When ordered GaP<sub>0.6</sub>As<sub>0.4</sub> (space group Cm) is calculated with hybrid DFT (HSE06), the computed energy band gap is 2.09 eV. Measurements on GaP0.6As0.4 (alloy, F-43m) find a band gap of 2.1 eV (300 K).
We ran HISS on Rb2InGaH4 (space group Amm2) and found that its computed energy band gap is 1.75 eV.
When GaAl<sub>3</sub>N<sub>3</sub>As (space group P3m1) (-2.4% biaxial strain parallel to (0001)) is calculated with HSE12s, the computed energy band gap is 0.00 eV.
We ran hybrid DFT (HSE06) on bcc K (-1% biaxial strain parallel to (001)) and found that its computed energy band gap is 0.00 eV. Experiment gives unstrained K (bcc, Im-3m) a band gap of 0 eV (a metal, no gap).
When defect chalcopyrite CdAl2Te4 (space group I-4) is calculated with HSE06@PBE, the computed energy band gap is 2.39 eV.
When In<sub>2</sub>CF<sub>2</sub> (space group P-3m1) is calculated with HISS+SOC, the computed energy band gap is 1.03 eV.
We ran r²SCAN+D4 on ordered Mg<sub>0.2</sub>Cd<sub>0.8</sub>Se<sub>0.8</sub>S<sub>0.2</sub> (space group P1) and found that its computed energy band gap is 1.52 eV.
When FrPtF<sub>6</sub> (space group R-3m) is calculated with HSE03 (remark: doubtful: the cell isn't fully relaxed), the computed energy band gap is 0.00 eV.